Calculated properties

hafnium(IV) oxide [P3̄1m] | DFT (r2SCAN) | volume 12 Å^3/atom [lab value: HfO2 (P21/c): volume 11.53 Å³/atom (diffraction)]
CuSe [P4/nmm] | r2SCAN+rVV10 | volume 19 Å^3/atom [lab value: CuSe (P63/mmc): volume 19.31 Å³/atom (diffraction)]
Ca5Nb3O12 [P21/c] | DFT (r2SCAN) | volume 13 Å^3/atom
Mo9Ge [C2/m] | DFT (PBEsol) | volume 15 Å^3/atom
MgZn₃S₄ [I4/mmm] | DFT (r2SCAN) | volume 17 Å^3/atom
ZnGa₂As₂ [P3m1] | r2SCAN+rVV10 | volume 21 Å^3/atom
Ba₃Sc₂N₄ [C2/c] | DFT (r2SCAN) | volume 20 Å^3/atom
LaMn₃Au₂ [P6/mmm] | DFT (r2SCAN) | volume 20 Å^3/atom
Co₇Al [Im3̄m] | DFT (r2SCAN) | volume 11 Å^3/atom
CaSb [P-62m], no spin | DFT (r2SCAN) | volume 33 Å^3/atom
TiTaFe₄Sn₂ [P4/mmm] | DFT (r2SCAN) | volume 15 Å^3/atom
Sr₂Fe₃RuSi₄ [P1] | DFT (r2SCAN) | volume 18 Å^3/atom
CaVO₃ [P2₁] | DFT (r2SCAN) | volume 15 Å^3/atom
Ag5S3 [P-1] | r2SCAN+rVV10 | volume 20 Å^3/atom
Mg₅Se₃ [P4/nmm] | r2SCAN+rVV10 | volume 21 Å^3/atom
TiNi₂As₂ [P3̄m1] | r2SCAN+rVV10 | volume 15 Å^3/atom
LiMnOsTcO₆ [C2] | r2SCAN+U | volume 10 Å^3/atom
Al₃CO₂ [P3] | r2SCAN+rVV10 | volume 10 Å^3/atom
TiSi₂O₅ [P1] | r2SCAN+U | volume 14 Å^3/atom
LiLa3TiO7 [P21] | DFT (r2SCAN) | volume 13 Å^3/atom
Cr2Ru2O11 [R-3m] | r2SCAN+U+rVV10 | volume 13 Å^3/atom
molybdenum pentaboride [Pmma], spin-paired calculation | DFT (r2SCAN) | volume 8 Å^3/atom
Cs5Au5HgBi4 [P2/m] | DFT (r2SCAN) | volume 43 Å^3/atom
HfRu₂Se₆ [Pm] | r2SCAN+rVV10 | volume 20 Å^3/atom